DFT results

Ti2HfCN2 [I4/mmm] by PBEsol -> atomic volume 10.4 Å³/atom
In3GaSe4 [I-42m], -1.5% uniaxial strain along [001] by r2SCAN -> atomic volume 27.1 Å³/atom
HfVO4 [R-3m] by PBEsol -> atomic volume 9.6 Å³/atom
Ta2O5 [Pmmn], +1.5% biaxial strain in the (100) plane by SevenNet-0+D3(BJ) (machine-learned potential) -> atomic volume 14.3 Å³/atom [lab value: unstrained Ta2O5 (Pmmm): volume 12.73 Å³/atom (diffraction)]
BePdF6 [R-3], -1.2% biaxial strain in the (0001) plane by SevenNet-l3i5 (machine-learned potential) -> atomic volume 10.3 Å³/atom
lead scandium tantalate [P4/mmm], at 4 GPa by PBE -> atomic volume 13.5 Å³/atom
orthorhombic barium orthosilicate by PBEsol -> atomic volume 15.8 Å³/atom [lab value: volume 15.84 Å³/atom (diffraction)]
BiAlSe3 [R-3c] by PET-MAD-S 1.6 (machine-learned potential) -> atomic volume 23.8 Å³/atom